First-principles data

r2SCAN+rVV10 predicts that CsPbCl3 in #63 has a net magnetization of 0.0 μB per atom.
r2SCAN+rVV10 predicts that CsDyS2 in P63/mmc (remark: 4f moments left out) has a net magnetization of 0.0 μB per atom.
r2SCAN meta-GGA gives SrAu2Ga2 in #129 a net magnetization of 0.0 μB per atom.
HSE06 hybrid DFT gives KMn2P2 in #139 a net magnetization of 0.0 μB per atom.
r2SCAN+U gives Sr3Fe2TeO9 in #164 a net magnetization of 0.0 μB per atom.
r2SCAN meta-GGA gives MgCoSb in #216 a net magnetization of 0.0 μB per atom.
r2SCAN+rVV10 gives K4ZnBi2 in C2221 a net magnetization of 0.0 μB per atom.
r2SCAN meta-GGA gives LaBeSi in I41md a net magnetization of 0.2 μB per atom.
GGA-PBE predicts that VMnCoGa in #216 has a net magnetization of 0.0 μB per atom. In experiments on VMnCoGa (alloy, Fm-3m), the saturation moment per atom is 0.0925 μB (5 K, magnetization).
r2SCAN+U gives Mg3Al2O6 in #12 a net magnetization of 0.0 μB per atom.
r2SCAN meta-GGA gives Eu2PdTl in #123 (remark: the magnetic order is undecided) a net magnetization of 0.0 μB per atom.
r2SCAN meta-GGA predicts that Fe4Pt in I4/m has a net magnetization of 2.4 μB per atom.